Computed values

IrBaB (Cmce) by r2SCAN → volume 20.7 Å^3/atom
BiKCs2F6 (Fm-3m) by HSE06 → volume 22.7 Å^3/atom; vs experiment: volume = 21.83 Å³/atom (diffraction)